First-principles data

According to PET-MAD-S 1.6 (machine-learned potential), HfZr3Si2Ge2 (Pm) has a G_Hill of 77.18 GPa, an aggregate Young's modulus Y (VRH) of 192.1 GPa, a Poisson's ratio (Voigt–Reuss–Hill average) of 0.244, a longitudinal sound speed in the polycrystalline material of 5.508 km/s, a speed of sound (shear waves, polycrystal) of 3.204 km/s and a θD from elastic constants of 403.5 K.
According to SevenNet-0 (machine-learned potential), HfGeO4 (hafnium germanate) (P-42_1m, No. 113) has a G_Hill of 100.2 GPa, an aggregate Young's modulus Y (VRH) of 257.1 GPa, an elastic stiffness constant C11 of 255.6 GPa, an elastic stiffness constant C12 of 150.4 GPa, an elastic stiffness constant C13 of 144.9 GPa and an elastic stiffness constant C33 of 426.1 GPa.
According to revTPSS, cubic SrTiO3 (Pm-3m) has a G_Hill of 117.2 GPa, an aggregate Young's modulus Y (VRH) of 288.7 GPa, an elastic stiffness constant C11 of 344.5 GPa, an elastic stiffness constant C12 of 96.65 GPa and an elastic stiffness constant C44 of 112.9 GPa. Experimentally, SrTiO3 (Pm-3m) has a shear modulus of 116.78 GPa (perovskite, 298 K, Hill average of single-crystal elastic constants, ultrasonic pulse), a Young's modulus of 267 GPa, a C11 of 318.1 GPa (single crystal, 293 K, ultrasonic), a C12 of 104 GPa (cubic perovskite, resonant ultrasound spectroscopy) and a C44 of 123.6 GPa (cubic, single crystal).
At the DFT (PBE) level, ordered Al0.5In0.5CuO2 (P2/m, No. 10) shows a G_Hill of 53.09 GPa, an aggregate Young's modulus Y (VRH) of 141.5 GPa, a Poisson's ratio (Voigt–Reuss–Hill average) of 0.333, a longitudinal sound speed in the polycrystalline material of 6.118 km/s and a speed of sound (shear waves, polycrystal) of 3.061 km/s.
At the DFT (PBE) level, InGa2As3 (P3m1, No. 156) (remark: doubtful) shows a G_Hill of 30.28 GPa, an aggregate Young's modulus Y (VRH) of 76.80 GPa, an elastic stiffness constant C11 of 96.38 GPa, an elastic stiffness constant C12 of 39.12 GPa, an elastic stiffness constant C13 of 27.24 GPa and an elastic stiffness constant C33 of 116.7 GPa.
According to PET-OMAD-S (machine-learned potential), defect chalcopyrite zinc selenogallate has a G_Hill of 26.90 GPa, an aggregate Young's modulus Y (VRH) of 66.16 GPa, an elastic stiffness constant C11 of 60.53 GPa, an elastic stiffness constant C12 of 27.43 GPa, an elastic stiffness constant C13 of 30.63 GPa and an elastic stiffness constant C33 of 69.85 GPa.
At the MACE-MPA-0 (machine-learned potential) level, LuTaO4 (P21) shows a G_Hill of 90.98 GPa, an aggregate Young's modulus Y (VRH) of 235.5 GPa, a Poisson's ratio (Voigt–Reuss–Hill average) of 0.294, a longitudinal sound speed in the polycrystalline material of 5.638 km/s, a speed of sound (shear waves, polycrystal) of 3.044 km/s and a θD from elastic constants of 443.9 K.
According to PET-MAD-S 1.6 (machine-learned potential), ordered NbAs0.25P0.75 (Cm, No. 8) has a G_Hill of 96.71 GPa and an aggregate Young's modulus Y (VRH) of 243.0 GPa.
According to DFT (PBEsol), ordered LiGa0.5Al0.5Ge (R3m, No. 160) has a G_Hill of 49.36 GPa, an aggregate Young's modulus Y (VRH) of 115.5 GPa, an elastic stiffness constant C11 of 125.5 GPa, an elastic stiffness constant C12 of 23.89 GPa, an elastic stiffness constant C13 of 23.25 GPa and an elastic stiffness constant C33 of 132.6 GPa.
According to PET-OMat-S (machine-learned potential), Li4NiHg2Sn (R3m, No. 160) has a G_Hill of 19.51 GPa, an aggregate Young's modulus Y (VRH) of 51.53 GPa, an elastic stiffness constant C11 of 90.41 GPa, an elastic stiffness constant C12 of 35.68 GPa, an elastic stiffness constant C13 of 25.05 GPa and an elastic stiffness constant C33 of 80.62 GPa.
At the DFT (PBE) level, Si (elemental silicon) shows a G_Hill of 62.68 GPa, an aggregate Young's modulus Y (VRH) of 152.3 GPa, an elastic stiffness constant C11 of 153.2 GPa, an elastic stiffness constant C12 of 56.79 GPa and an elastic stiffness constant C44 of 74.74 GPa. Measurements on Si (Fd-3m) find a shear modulus of 66.6 GPa (isotropic aggregate from single-crystal elastic constants), a Young's modulus of 165 GPa, a C11 of 165.77 GPa (diamond structure, 298 K), a C12 of 63.9 GPa (cubic, single crystal, 298 K) and a C44 of 79.5 GPa (cubic, single crystal, 298 K, picosecond acoustics).
At the SevenNet-l3i5 (machine-learned potential) level, HfNbNi2 (P4/mmm) shows a G_Hill of 27.85 GPa, an aggregate Young's modulus Y (VRH) of 79.28 GPa, an elastic stiffness constant C11 of 190.6 GPa, an elastic stiffness constant C12 of 149.5 GPa, an elastic stiffness constant C13 of 164.5 GPa and an elastic stiffness constant C33 of 233.3 GPa.
According to SevenNet-0+D3(BJ) (machine-learned potential), HfNbO4 (C2/m, No. 12) has a G_Hill of 39.94 GPa, an aggregate Young's modulus Y (VRH) of 111.3 GPa, a Poisson's ratio (Voigt–Reuss–Hill average) of 0.394, a longitudinal sound speed in the polycrystalline material of 5.875 km/s, a speed of sound (shear waves, polycrystal) of 2.459 km/s and a θD from elastic constants of 343.1 K.
At the PET-OMAD-S (machine-learned potential) level, HfTaNb4N6 (Pm) shows a G_Hill of 162.0 GPa, an aggregate Young's modulus Y (VRH) of 408.8 GPa, a Poisson's ratio (Voigt–Reuss–Hill average) of 0.262, a longitudinal sound speed in the polycrystalline material of 6.864 km/s, a speed of sound (shear waves, polycrystal) of 3.900 km/s and a θD from elastic constants of 587.8 K.
At the r2SCAN+D3(BJ) level, NaCl-type strontium monotelluride shows a G_Hill of 23.30 GPa, an aggregate Young's modulus Y (VRH) of 57.61 GPa, an elastic stiffness constant C11 of 88.49 GPa, an elastic stiffness constant C12 of 10.40 GPa and an elastic stiffness constant C44 of 16.27 GPa.
According to DFT-LDA, wurtzite CdSe (P63mc) has a G_Hill of 14.73 GPa, an aggregate Young's modulus Y (VRH) of 40.90 GPa and an energy difference ΔE with respect to the zincblende phase of 2.02 meV/atom. Measurements on it find a shear modulus of 15 GPa (polycrystal, 298 K) and a Young's modulus of 41 GPa (polycrystal, 298 K).
According to GFN1-xTB (tight binding), Co3IrSi4 (R3, No. 146) has a G_Hill of 61.68 GPa, an aggregate Young's modulus Y (VRH) of 165.1 GPa, an elastic stiffness constant C11 of 257.6 GPa, an elastic stiffness constant C12 of 135.8 GPa, an elastic stiffness constant C13 of 130.0 GPa and an elastic stiffness constant C33 of 230.8 GPa.
According to SevenNet-0 (machine-learned potential), ordered ZnSn0.5Ge0.5O3 (R3, No. 146) has a G_Hill of 29.54 GPa, an aggregate Young's modulus Y (VRH) of 83.01 GPa, an elastic stiffness constant C11 of 273.5 GPa, an elastic stiffness constant C12 of 140.4 GPa, an elastic stiffness constant C13 of 83.12 GPa and an elastic stiffness constant C33 of 191.3 GPa.
At the DFT-LDA level, SiSe2 (silicon(IV) selenide) (P3_221, No. 154) shows a G_Hill of 11.94 GPa, an aggregate Young's modulus Y (VRH) of 31.88 GPa, an elastic stiffness constant C11 of 43.20 GPa, an elastic stiffness constant C12 of 29.13 GPa and an elastic stiffness constant C13 of 11.56 GPa.
At the PET-MAD-S 1.6 (machine-learned potential) level, B4PN3 (P-43m) shows a G_Hill of 258.6 GPa, an aggregate Young's modulus Y (VRH) of 588.7 GPa, an elastic stiffness constant C11 of 563.5 GPa, an elastic stiffness constant C12 of 124.9 GPa, an elastic stiffness constant C44 of 288.8 GPa and a Poisson's ratio (Voigt–Reuss–Hill average) of 0.138.
At the DFT (PBE) level, PbHfO3 (lead hafnium oxide) (Pm-3m, No. 221) (same cell size and shape as PbTiO3) shows a G_Hill of 120.5 GPa, an aggregate Young's modulus Y (VRH) of 319.6 GPa, an elastic stiffness constant C11 of 604.8 GPa, an elastic stiffness constant C12 of 155.1 GPa and an elastic stiffness constant C44 of 77.30 GPa.
According to DFT (PBEsol), trigonal tellurium (remark: doubtful) has a G_Hill of 23.40 GPa, an aggregate Young's modulus Y (VRH) of 57.88 GPa, an elastic stiffness constant C11 of 53.85 GPa, an elastic stiffness constant C12 of 13.11 GPa, an elastic stiffness constant C13 of 33.99 GPa and an elastic stiffness constant C33 of 88.16 GPa. Measurements on it find a shear modulus of 16.7 GPa (A8), a Young's modulus of 41 GPa, a C11 of 32.57 GPa (trigonal, single crystal, 298 K), a C12 of 8.6 GPa (trigonal, adiabatic), a C13 of 24.9 GPa (trigonal, single crystal, constant electric field) and a C33 of 71.7 GPa (single crystal).
According to EAM (force field), Ni2Co5Pt3 (P3m1, No. 156) has a G_Hill of 58.25 GPa, an aggregate Young's modulus Y (VRH) of 158.5 GPa, an elastic stiffness constant C11 of 263.3 GPa, an elastic stiffness constant C12 of 164.8 GPa, an elastic stiffness constant C13 of 137.7 GPa and an elastic stiffness constant C33 of 293.5 GPa.
According to SevenNet-l3i5 (machine-learned potential), GdInGa2O6 (Cm, No. 8) has a G_Hill of 48.28 GPa, an aggregate Young's modulus Y (VRH) of 125.7 GPa, a Poisson's ratio (Voigt–Reuss–Hill average) of 0.302, a longitudinal sound speed in the polycrystalline material of 5.125 km/s, a speed of sound (shear waves, polycrystal) of 2.729 km/s and a θD from elastic constants of 386.1 K.